Within r2SCAN+rVV10 shifted to the HSE06 gap, Rb3Np3VS8 (R-3m) is found to have a refractive index at 589 nm (E ⊥ c) of 1.57 and a refractive index n_c at 589 nm of 2.15. RbAgZn2Cl6 (C2/c, #15) was studied in r2SCAN+rVV10 shifted to the HSE06 gap, where its refractive index at 31° from [001] at a wavelength of 589 nm equals 1.70, its refractive index for 589 nm light polarised parallel to the b-axis equals 1.71 and its refractive index n at 38° from [100] (λ = 589 nm) equals 1.73. Cs2CrCl2F4 (I4/mmm, #139) was studied in r2SCAN+U+rVV10 shifted to the HSE06 gap, where its refractive index at 589 nm (E ⊥ c) equals 1.68 and its refractive index n_c at 589 nm equals 1.80. Within r2SCAN shifted to the HSE06 gap, Cs4YAc3O8 (R-3m, #166) is found to have a refractive index at 589 nm (E ⊥ c) of 1.95 and a refractive index n_c at 589 nm of 1.90. CuF2·2H2O (C2/m, #12) was studied in r2SCAN+rVV10 shifted to the HSE06 gap, where its refractive index n at 36° from [100] (λ = 589 nm) equals 1.42, its refractive index for 589 nm light polarised parallel to the b-axis equals 1.53 and its refractive index at 53° from [001] at a wavelength of 589 nm equals 1.57. Measurements on it find a refractive index of 1.502 (powder, at 589 nm, least principal value, grain immersion). Within r2SCAN shifted to the HSE06 gap, CaMoON2 (P1) is found to have a refractive index at 55° from [001] at a wavelength of 589 nm of 3.09, a refractive index at 589 nm for light polarized at 35° to b of 3.26 and a refractive index n at 43° from [100] (λ = 589 nm) of 3.57. Sr3SnN (C2/m, #12) was studied in r2SCAN+rVV10 shifted to the HSE06 gap, where its refractive index n at 42° from [100] (λ = 589 nm) equals 2.45, its refractive index for 589 nm light polarised parallel to the b-axis equals 3.68 and its refractive index at 27° from [001] at a wavelength of 589 nm equals 4.23. C11H14N3O5P (P-1, #2) was studied in r2SCAN+rVV10 shifted to the HSE06 gap, where its refractive index at 589 nm for light polarized at 25° to b equals 1.56, its refractive index n at 20° from [100] (λ = 589 nm) equals 1.69 and its refractive index at 7° from [001] at a wavelength of 589 nm equals 1.85.